DFT results

Calculations on CsCaP (space group P4/nmm) with DFT (r2SCAN) yield a static k value of 11.5.
With DFT-PBEsol, we obtain for W₃Ti (space group Pm-3n) an electron-phonon mass enhancement parameter λ of 0.651 and an electron mean free path at 300 K of 2.210 nm.
With rSCAN, we obtain for LiO (space group P-62m) (+3% uniaxial strain along [1-100], other dimensions held) a computed band gap Eg of 2.49 eV. Measurements on unstrained LiO (P63/mmc) find an optical gap of 3.0 eV (powder, 295 K, UV/Vis diffuse reflectance).
Calculations on PbSnS2 (space group Amm2) with rVV10 yield a V/N of 26.1 A^3/atom.
With hybrid DFT (HSE06), we obtain for Ni₅Al₃ (space group Im-3m) a V/N of 11.4 A^3/atom.
Calculations on FeTaCSe₂ (space group P3m1) with HSE06+D3(BJ) yield a ΔHf of -0.29 eV/atom.
Calculations on Ni₂AlSi₂ (space group P-3m1) with MACE-MPA-0 (machine-learned potential) yield a V/N of 12.7 A^3/atom.
With DFT-PBEsol, we obtain for HfNb₂VN₄ (space group P3m1) (remark: without LO-TO splitting) a highest phonon wavenumber at q = 0 (without LO–TO splitting) of 673 cm⁻¹.